Simulation summary

Formula & Space group & System & Method & Remark & Result & experiment \\
\hline
příbramite (CuSbSe2) & Pnma & - & GW (G₀W₀@r²SCAN) & - & calculated least direct gap 1.26 eV; calculated band gap with spin-orbit coupling 1.17 eV; calculated least direct gap with spin-orbit coupling 1.20 eV & band gap = 1.04 eV (powder, diffuse reflectance) \\
Ag2AuZn7 & Cm & - & r2SCAN & - & field gradient Vzz (Au) 11.1 ×10²¹ V/m²; field gradient's asymmetry (Au) 0.38; quadrupole coupling size (Au) 147 MHz; highest NQR line (Au) 75.3 MHz & - \\
PtIn3Ga & C2/m & - & r2SCAN & - & field gradient Vzz (Pt) 6.30 ×10²¹ V/m²; field gradient's asymmetry (Pt) 0.20 & - \\
SrIrIn2Ga2 & Pmma & - & r2SCAN & - & quadrupole coupling size (Ir) 66.0 MHz; highest NQR line (Ir) 33.0 MHz & - \\
Sr3Ir4Sn13 & Pm-3n & 193Ir Mössbauer spectrum & r2SCAN & - & quadrupole splitting (Ir) 0.92 mm/s; field gradient Vzz (Ir) 5.99 ×10²¹ V/m²; field gradient's asymmetry (Ir) 0.00 & - \\
Sr8MgAl2 & Immm & - & r2SCAN & - & quadrupole coupling size (Al) 4.95 MHz; highest NQR line (Al) 1.46 MHz & - \\
TiFeSi & Amm2 & - & r²SCAN with spin–orbit coupling & - & magnetic anisotropy constant 0.032 MJ/m³; magnetic anisotropy energy 0.0078 meV per magnetic atom & - \\
Cs2HfF6 & P-3m1 & hafnium-site scandium, in the growth limit that most favours this defect & r²SCAN with HSE06 band edges & further charges may be stable & formation energy with Fermi level at valence band top (charge 0) 0.34 eV; formation energy with Fermi level at valence band top (charge -1) 3.82 eV & - \\
trigonal Er2O2Se (0001)/cubic GaN (111)A heterojunction & - & - & r²SCAN+rVV10 with HSE06 band edges & 4f levels left out & valence offset (film less substrate) 1.49 eV; conduction offset (film less substrate) 1.46 eV & - \\
ZrIrPdGa & I-4m2 & - & r2SCAN & - & field gradient Vzz (Ir) -12.7 ×10²¹ V/m²; field gradient's asymmetry (Ir) 0.00 & - \\
Ba6SnNb4O18 & R-3m & - & r²SCAN with HSE06 band edges & - & n type limit below conduction band 1.20 eV & - \\
MgPtIn4 & Cmcm & - & r2SCAN & - & energy above hull 38 meV/atom & - \\
ScNiRhAu & Pmmm & - & r²SCAN with spin–orbit coupling & - & magnetic anisotropy constant 0.093 MJ/m³; magnetic anisotropy energy 0.035 meV per magnetic atom & - \\
Cs4Au2HI & Cmcm & - & r²SCAN+rVV10 & - & field gradient Vzz (Au) 3.44 ×10²¹ V/m²; field gradient's asymmetry (Au) 0.38; quadrupole coupling size (Au) 45.5 MHz; highest NQR line (Au) 23.3 MHz; field gradient's asymmetry (H) 0.00 & - \\
glassy Te0.54S0.39Ge0.07 & - & - & r2SCAN & - & static dielectric constant 19.446 & - \\
BiF5 & I4/m & holes & HSE06 with spin–orbit coupling & The holes are so heavy that they may hop rather than move in bands, which the calculation assumes & Seebeck coefficient at 600 K (doping 1e+18 per cm³) 890 μV/K; Seebeck coefficient at 600 K (doping 1e+19 per cm³) 691 μV/K; Seebeck coefficient at 600 K (doping 1e+20 per cm³) 493 μV/K; Seebeck coefficient at 600 K (doping 1e+21 per cm³) 293 μV/K & - \\